In experiments on KN3 (I4/mcm), the volume is 16.62 Å³/atom (diffraction). With HSE06, we obtain for potassium azide (R-3m, rhombohedral) a volume of 21 Å³/atom. With r2SCAN+SOC, we obtain for La2InCu (Fm-3m) a volume of 28 Å³/atom. With r2SCAN, we obtain for Ba4AsSbBr2 (P2/m, monoclinic) a volume of 41 Å³/atom. Calculations on NbVAu8 (Cmmm, orthorhombic) with HSE06 yield a volume of 17 Å³/atom. Calculations on Al5N2P2Sb (R3m, rhombohedral) with HSE06 yield a volume of 17 Å³/atom. Calculations on PtNiCu2Al4 (Pmmm, orthorhombic) with r2SCAN yield a volume of 13 Å³/atom. With r2SCAN+SOC, we obtain for Ba4SiP (P4/mmm, tetragonal) a volume of 40 Å³/atom. Calculations on Hf2TiO6 (C2/m, monoclinic) with MS0 yield a volume of 13 Å³/atom. In the lab, GaS (P63/mmc) shows a volume of 21.57 Å³/atom (diffraction). With PET-MAD-S 1.6+D3(BJ) (machine-learned potential), we obtain for GaS (C2/m) a volume of 22 Å³/atom. With OFR2, we obtain for Ga2AlBSb4 (P3m1, trigonal) a volume of 26 Å³/atom. Calculations on TaNiCu (P-6m2, hexagonal) with PBEsol yield a volume of 13 Å³/atom. Calculations on MgZn2O3 (P-3m1, trigonal) with PBEsol yield a volume of 10 Å³/atom. When unstrained Fe3Ge (P63/mmc) is measured, the volume is 12.21 Å³/atom (diffraction). Calculations on Fe3Ge (Fm-3m) (-2.4% uniaxial strain along [111]) with HSE06 yield a volume of 13 Å³/atom. With r2SCAN+SOC, we obtain for WTiN (C2/m) a volume of 12 Å³/atom. With r2SCAN+rVV10, we obtain for GeGaSbSe (P3m1) a volume of 27 Å³/atom. With MACE-MPA-0 (machine-learned potential), we obtain for NbVRe2 (Fm-3m) a volume of 15 Å³/atom. With r2SCAN-L, we obtain for Hf5Sc3In (Fmm2, orthorhombic) a volume of 23 Å³/atom. With r2SCAN, we obtain for Au4MnCu (P2/m, monoclinic) a volume of 16 Å³/atom. With CHGNet 0.3.0 (machine-learned potential), we obtain for MnGaO3 (P63/mmc) a volume of 11 Å³/atom. Calculations on AgCu3 (Cmmm, orthorhombic) with r2SCAN yield a volume of 13 Å³/atom. In experiments on InSeI (I41/a), the volume is 36.45 Å³/atom (diffraction). With HSE06+D3(BJ), we obtain for indium selenoiodide (C2/m, monoclinic) a volume of 32 Å³/atom. With r2SCAN, we obtain for Ba2AuP (R3m, rhombohedral) a volume of 37 Å³/atom. Calculations on BaAg2SnS2Se2 (C2, monoclinic) (-2% (001) biaxial strain) with HSE06 yield a volume of 27 Å³/atom. Calculations on Hg4Se2STe (Amm2) with SevenNet-l3i5+D3(BJ) (machine-learned potential) yield a volume of 30 Å³/atom.